Computed values

DFT-LDA run on BaCaAs2 in P-6m2 finished: volume per atom = 30 A^3/atom
PET-OMAD-S (machine-learned potential) run on NbAu2 in P6/mmm, pressure: 8 GPa finished: volume per atom = 16 A^3/atom; vs experimental value: NbAu2 (P6/mmm) at ambient pressure: volume 16.89 Å³/atom (diffraction)
r2SCAN meta-GGA run on Sc3Cu2Zn in P4/mmm, [110] axis strained uniaxially by -0.5% finished: volume per atom = 17 A^3/atom
r2SCAN meta-GGA run on Ni3SnN in Pm-3m, (111) biaxial strain, ε = +3% finished: volume per atom = 12 A^3/atom
SOGGA run on LaHf2Hg3In6 in C2/m finished: volume per atom = 22 A^3/atom
DFT-LDA run on Al3Si in Pm-3m finished: volume per atom = 15 A^3/atom
HSE06 hybrid DFT run on PdZn in P2_13 finished: volume per atom = 15 A^3/atom; vs experimental value: PdZn (P4/mmm): volume 14.06 Å³/atom (diffraction)
PET-MAD-S 1.6 (machine-learned potential) run on Sr4Sc4InGa3 in I4mm finished: volume per atom = 29 A^3/atom
optB86b-vdW run on HfZrAuAg in P4mm finished: volume per atom = 19 A^3/atom
PET-OMat-S (machine-learned potential) run on orthorhombic perovskite BiInO3 in Pna2_1, (010) biaxial strain, ε = +0.5% finished: volume per atom = 15 A^3/atom; vs experimental value: unstrained BiInO3 (Pna21): volume 13.99 Å³/atom (diffraction)
DFT (PBEsol) run on Mg3Pt2Au in P4/mmm, (110) biaxial strain, ε = -0.75% finished: volume per atom = 16 A^3/atom
PET-OMat-S+D3(BJ) (machine-learned potential) run on Ba2STe in R3m finished: volume per atom = 37 A^3/atom
PET-OMat-S (machine-learned potential) run on Ba2Sb in I4/mmm, [110] axis strained uniaxially by -0.5% finished: volume per atom = 44 A^3/atom
SevenNet-l3i5 (machine-learned potential) run on TiNbAu in P4/nmm, pressure: 8 GPa finished: volume per atom = 17 A^3/atom
PET-OMat-S (machine-learned potential) run on rock-salt TaC in Fm-3m, -0.5% biaxial strain in the (110) plane finished: volume per atom = 11 A^3/atom; vs experimental value: unstrained TaC (Fm-3m): volume 11.04 Å³/atom (diffraction)
DFT (PBEsol) run on FeRh2Sn in I4/mmm (remark: not the ground state) finished: volume per atom = 15 A^3/atom
DFT (PBEsol) run on Sc2InGaN4 in Cmmm, (100) biaxial strain, ε = +1.2% finished: volume per atom = 11 A^3/atom
r²SCANh+SOC run on In3Ga3As2Sb4 in P3m1 finished: volume per atom = 30 A^3/atom
SCAN run on Ba2Ca2Sb2O in I4/mmm finished: volume per atom = 30 A^3/atom
DFT (PBEsol) run on SrCaAgP in F-43m finished: volume per atom = 24 A^3/atom
r²SCAN+D4 run on SO2 in Aea2 finished: volume per atom = 17 A^3/atom; vs experimental value: volume 18.45 Å³/atom (143 K, diffraction)
r2SCAN meta-GGA run on Mo2IrSi3 in P4/mmm finished: volume per atom = 14 A^3/atom
OFR2 run on V3Ta2NbC6 in P4mm finished: volume per atom = 10 A^3/atom
DFT-LDA run on PdMg5 in P-62m finished: volume per atom = 19 A^3/atom